Computed values

Q: What does GLLB-SC give for B3 MgTe (at a pressure of 4.5 GPa)?
A: The directional harmonic mean hole mass ⟨1/m_h*⟩⁻¹ is 0.479 m_e.

Q: What does LDA give for C24H10F24N10Rh2 (space group P-1) (remark: doubtful: it includes the strain energy of another functional's geometry)?
A: The E_f is -0.87 eV per atom.

Q: What does mBEEF give for YSc2InN (space group P4/mmm)?
A: The N(E) within ~0.2 eV of E_F is 0.485 states/eV per atom.

Q: What does PBEsol give for ordered In0.6Al0.4As (space group R3m)?
A: The E_f is -0.27 eV per atom.

Q: What does rVV10 give for C16H11BrO (space group P21/c) (at a pressure of 1 GPa)?
A: The cell volume per atom is 9.6 Å^3/atom.
In the lab, C16H11BrO (P21/c) at ambient pressure shows a volume of 10.64 Å³/atom (153 K, diffraction).

Q: What does PBEsol give for Ta2SiC (space group P63/mmc)?
A: The cell volume per atom is 13.5 Å^3/atom.

Task: estimate the TM result for Mg2PbZnSe4 (space group Pm).
Answer: calculated minimum direct band gap 1.773 eV

Task: estimate the r2SCAN result for tetragonal PdF2 (Pnnm before geometry optimization).
Answer: E_f -1.26 eV per atom
Experiment gives it a formation enthalpy of -495 kJ/mol (at 298 K, by solution calorimetry).

Task: estimate the rVV10 result for Mg6FeS6O2 (space group I4/mmm).
Answer: magnetic moment per atom 0.13 μB/atom

Q: What does PET-MAD-S 1.6+D3(BJ) (machine-learned potential) give for La2Te2HF (space group P-6m2)?
A: The bulk modulus is 70 GPa.

Q: What does BLYP give for CaTiN2 (space group Pmmn)?
A: The calculated bandgap is 0.80 eV.

Task: estimate the HSE06 result for ScAgSe2 (space group C2/m).
Answer: calculated minimum direct band gap 2.043 eV and ΔE (vs. P3m1 phase) -0.03 meV atom⁻¹